Computed values

We ran r2SCAN+SOC on Cs2NaVI6 in P-3m1 (+4.5% shear strain between [1-100] and [0001]) and found that its net moment is 0.2 μB per atom.

We ran r²SCAN on PdPt₃Se₈ in R3̄ (+0.8% (0001) biaxial strain) and found that its density of states within about 0.4 eV of the Fermi level is 0.616 states/eV per atom, its energy relative to the unstrained cell is 1.168 meV/atom and its mean in-plane stress, positive in tension is 1.139 GPa.

When RbBaP in F4̄3m is calculated with PET-OMAD-S (machine-learned potential) (remark: without LO-TO splitting), the top optical phonon is 161 cm⁻¹.

When BaMgSeSO₈ in R3 (P = 2.5 GPa) is calculated with PBEsol+D3, the calculated band gap is 4.4 eV.

We ran OFR2 on Ti2VPt in Ama2 and found that its calculated band gap is 0.0 eV.

When Pb₂GeSiP₄ in I4̄ is calculated with SevenNet-l3i5 (machine-learned potential) (remark: doubtful: it relaxed to a cell whose proportions differ from the given one's by over 8%), the volume is 24 Å³ per atom.

We ran HSE12s on RuAgPtNiAl₄ in Pmmm and found that its volume is 14 Å³ per atom.

When Ti₃VCr₂N₂ in P3̄m1 is calculated with PBEsol, the density of states within about 0.4 eV of the Fermi level is 0.897 states/eV per atom, the spin polarisation near the Fermi level is 0.56 % and the largest spin moment on one atom is 1.549 μB.

When KNaTl₂Cl₈ in I4̄ is calculated with PBEsol+D3(BJ), the calculated smallest direct gap is 2.134 eV.

We ran HSE06 on Sr2Mn4Si3Ge in Amm2 (at 6 GPa) and found that its density of states within about 0.2 eV of the Fermi level is 0.398 states/eV per atom, its spin polarisation near the Fermi level is 2.72 % and its largest spin moment on one atom is 3.509 μB.

When Al₄NP₂As in Pm is calculated with PBEsol, the density is 2.997 g/cm³, the mean distance to the nearest neighbour is 2.152 Å, the lattice constant a is 6.027 Å, the lattice constant b is 3.684 Å, the lattice constant c is 6.459 Å and the β of the conventional cell is 90.47 °.

When wolframite InTaO₄ in P2/c (+1% (010) biaxial strain) is calculated with r²SCAN, the volume is 12 Å³ per atom. In experiments on unstrained InTaO4 (P2/c), the volume is 11.98 Å³/atom (diffraction).

When Ti₅ZnCd₂ in I4/mmm is calculated with r²SCAN, the volume is 17 Å³ per atom.

We ran HSE06+BSE on CdMg₇S₆Se₂ in P3m1 ((0001) biaxial strain, ε_∥ = +3%, ε_⊥ = 0) and found that its refractive index at 589 nm with excitons is 2.314.

We ran HSE12s on Rh5InAl4 in P4/mmm and found that its density of states within about 0.2 eV of the Fermi level is 0.220 states/eV per atom.

When HfZr₃SiO₁₀ in R3m is calculated with r²SCAN (remark: doubtful), the mean electron mass is 1.82 electron masses.

When YbFe₂O₄ in C2/m is calculated with r²SCAN (remark: 4f moments left out), the largest spin moment on one atom is 3.933 μB.

We ran TPSS on Mg4Sn3GeSb8 in P1 (remark: doubtful: it includes the strain energy of another functional's geometry) and found that its energy of formation is -0.1 eV per atom.

When Hf₅In₁₁ in P4mm is calculated with PBEsol, the energy of formation is -0.2 eV per atom.

We ran PBEsol+DMFT on V₂W₄C₃N₃ in P3m1 (at the lattice parameters of Nb₂W₄C₃N₃) and found that its calculated band gap is 0.0 eV.

We ran r²SCAN on PdHgIn₄ in P4/mmm and found that its lowest optical phonon at the zone centre (negative if imaginary) is 52.14 cm⁻¹.

When TiNbCo₃Al₃ in Pmm2 is calculated with r²SCAN (remark: doubtful), the energy of formation is -0.3 eV per atom.

When Al₄Si₂SeS in I4̄2m is calculated with r2SCAN+D3(BJ) (remark: doubtful: it includes the strain energy of another functional's geometry), the energy relative to the I-4 order is 15.89 meV/atom.

When In₄AlP₄Sb in Imm2 (P = 1 GPa) is calculated with HSE06 (remark: doubtful), the extinction coefficient at 589 nm is 0.249.